Simulation summary

- monoclinic HfLi2K2S4 (C2/m): HISS bulk modulus 41 GPa
- La2MoO2 (I4/mmm): LAK (remark: doubtful: a missing or small moment may come from starting with too little spin, or none) density of states within about 0.2 eV of the Fermi level 0.915 states/eV per atom
- tetragonal TiCaO3 perovskite, +0.8% strain applied along the [100] axis: HSE06 hybrid DFT lattice constant c 7.739 Å, density 4.034 g/cm³, mean distance to the nearest neighbour 2.039 Å, shortest distance from Ca to its first shell of neighbours 2.438 Å, longest distance from Ca to its first shell of neighbours 2.702 Å, mean transverse strain -0.188 %; vs expt.: unstrained TiCaO3 (perovskite, Pnma): density = 4 g/cm³ (specific gravity); unstrained TiCaO3 (tetragonal I4/mcm): a = 5.498, c = 7.783 Å (high-temperature phase, above 1498 K transition)
- monoclinic ordered Sn0.375Ge0.625S (Cm), ordered, space group Cm, 12% unlike pairs: BLYP (remark: doubtful: it includes the strain energy of another functional's geometry) formation energy -0.3 eV per atom
- orthorhombic Zn3BeMgSe5 (Imm2): HSE06 hybrid DFT formation energy -1.0 eV per atom
- D019 Co3Mo: HSE06 hybrid DFT (remark: doubtful: a reported test of magnetic order or of stability may not show what is said of it) largest spin moment on one atom 1.101 μB
- rhombohedral Au3La3Sb2AsH3 (R3): DFT (PBEsol) calculated band gap 0.3 eV
- monoclinic ordered MgS0.25Se0.5Te0.25 (C2): SevenNet-l3i5 (machine-learned potential) shear modulus (Hill average) 16.58 GPa, Young's modulus (Hill average) 43.92 GPa, highest zone-centre vibration of the computed cell 333.8 cm⁻¹, energy relative to the P-4m2 order -0.386 meV/atom, Poisson's ratio (Hill average) 0.324, longitudinal speed of sound in a polycrystal 4.516 km/s
- tetragonal Al5Co4Mo (P4/mmm), (001)-plane biaxial strain: +2.4%: HSE06 hybrid DFT density of states within about 0.2 eV of the Fermi level 0.310 states/eV per atom, mean in-plane stress, positive in tension 9.029 GPa
- Rh2CoSe6 (C2/m): optPBE-vdW density of states within about 0.2 eV of the Fermi level 0.295 states/eV per atom
- Zr2AlO (P63/mmc), on the lattice of Ti2AlO: r2SCAN meta-GGA bulk modulus 331 GPa
- monoclinic Te3Se4 (C2/m), at 6 GPa: rev-vdW-DF2 volume 23 Å³ per atom
- Nb2Fe3Sn2 (R3m): DFT (PBEsol) formation energy -0.2 eV per atom
- cyclohexasulfur (S), at 8 GPa: rev-vdW-DF2 volume 18 Å³ per atom; vs expt.: S (R-3) at ambient pressure: volume = 24.10 Å³/atom (diffraction)
- rhombohedral Sn2Pb3SSe4 (R3m), (0001)-plane biaxial strain: -1.5%: r2SCAN meta-GGA strain normal to the (0001) plane 1.518 %
- orthorhombic ZrCu2Cs2Te4 (C222): DFT (PBEsol) hole mass (harmonic mean over directions) 0.739 m_e
- rhombohedral NbZr2Hf2N5 (R-3m): DFT (PBEsol) (remark: without LO-TO splitting) highest zone-center phonon 544 cm⁻¹
- monoclinic AuNaCaGeS4 (C2), (010)-plane biaxial strain: -4.5%: r2SCAN meta-GGA electron effective mass 0.51 electron masses
- Hg3Zn3S2Se4 (Cm): MACE-MPA-0 (machine-learned potential) shear modulus (Hill average) 17.68 GPa, Young's modulus (Hill average) 47.43 GPa, Poisson's ratio (Hill average) 0.341, longitudinal speed of sound in a polycrystal 3.416 km/s, transverse speed of sound in a polycrystal 1.677 km/s, elastic Debye temperature 189.5 K
- Gd3S2F4 (I4/mmm): r2SCAN meta-GGA volume 16 Å³ per atom
- trigonal InLaGeN2O2 (P3m1), cell parameters taken from LaYGeN2O2: r2SCAN meta-GGA mean distance to the nearest neighbour 2.038 Å, mean distance from the In site to its 7 nearest neighbours 2.404 Å
- tetragonal AlGa2As3 (I-4m2), (001)-plane biaxial strain: -1.2%: GFN1-xTB (tight binding) lowest optical phonon at the zone centre (negative if imaginary) 56.80 cm⁻¹
- cubic Al7Co (Fm-3m): HSE06 hybrid DFT calculated band gap 0.0 eV
- trigonal In2NbZr3C2 (P3m1): r²SCAN+rVV10 volume 18 Å³ per atom
- tetragonal ordered BaAg2In1.5Ga0.5 (P-4m2), -0.5% strain applied along the [110] axis: DFT (PBEsol) volume 25 Å³ per atom
- FeCo4In5 (P4/mmm): DFT (PBEsol) formation energy 0.1 eV per atom
- Fe3Ge (Pm-3m), +2% uniaxial strain along [001], other dimensions held: WC magnetic moment 1.6 μB per atom; vs expt.: unstrained Fe3Ge (cubic L1_2 (ε1), Pm-3m): saturation moment per atom = 1.65 μB (0 K)
- cubic VAg3O4 (P-43m): HSE12s calculated smallest direct gap 2.959 eV
- rhombohedral Al2Ga2N3P (R3m), (0001)-plane biaxial strain: +1%: DFT-LDA density of states within about 0.2 eV of the Fermi level 0.077 states/eV per atom
- monoclinic Bi4CsTe6 (C2/m), (100)-plane biaxial strain: +2%: r2SCAN meta-GGA hole mass (harmonic mean over directions) 0.333 m_e, energy relative to the unstrained cell 5.286 meV/atom, mean in-plane stress, positive in tension 1.042 GPa
- orthorhombic Sc2CaO4 (Pnma): DFT (PBEsol) volume 12 Å³ per atom; vs expt.: volume = 12.20 Å³/atom (diffraction)
- Cd2TaN3 (C2/m): PET-OMAD-S (machine-learned potential) volume 12 Å³ per atom